Calculated properties

When SnSiC2 (Cm) is calculated with hybrid DFT (HSE06), the ΔEf is 0.66 eV/atom.
We ran r²SCAN+rVV10 on MnSnNi10 (C2/m) and found that its ΔEf is -0.09 eV/atom.
When AuAlS2 (Ibam) is calculated with rev-vdW-DF2, the ΔEf is -0.80 eV/atom.
We ran DFT-PBEsol on K4SeS5 (Cm) (remark: doubtful) and found that its mean clamped-ion dielectric constant is 4.987 and its directionally averaged long-wavelength refractive index is 2.233.
We ran SOGGA on CsNa2Sb (Fm-3m) (remark: doubtful) and found that its static k value is 24.1.
We ran v2-sregTM on SnSiGe2 (P3m1) and found that its computed bandgap energy is 0.00 eV.
We ran MACE-MPA-0 (machine-learned potential) on ZrTi2CuGa2 (I4/mmm) and found that its ΔEf is -0.35 eV/atom.
When AgZnSn (F-43m) is calculated with DFT-PBEsol, the softest optical mode frequency at q = 0 (negative if unstable) is 104.5 1/cm.
We ran DFT (LDA) on TiCoAl (I4mm) and found that its incompressibility is 166 GPa.
We ran DFT (r2SCAN) on TaCu2Al (P4mm) and found that its computed bandgap energy is 0.00 eV.
When TaNi2Al (P4/mmm) is calculated with PET-OMat-S (machine-learned potential) (remark: without LO-TO splitting), the highest Γ-point phonon frequency is 312 1/cm.
We ran hybrid DFT (HSE06) on ScCuAl2 (C2/m) and found that its density of states N(E) averaged over approximately EF ± 0.4 eV is 0.420 states/eV per atom and its maximum zone-centre phonon frequency ω_max of the modelled cell is 361.8 1/cm.
We ran PBE0 on Sr2HfS4 (I4/mmm) and found that its atomic volume is 25.7 Å3/atom.
When La3NiAl5 (P-62m) is calculated with SevenNet-0 (machine-learned potential), the atomic volume is 22.7 Å3/atom.
When Pb3Bi2S6 (R-3m) is calculated with SCAN+rVV10, the atomic volume is 26.0 Å3/atom. Experiment gives Pb3Bi2S6 (Cmcm) a volume of 25.89 Å³/atom (diffraction).
When MgBiAsO4 (Cm) is calculated with DFT-PBEsol, the hole effective mass (harmonic mean over directions) is 2.986 m_0 and the maximum zone-centre phonon frequency ω_max of the modelled cell is 650.7 1/cm.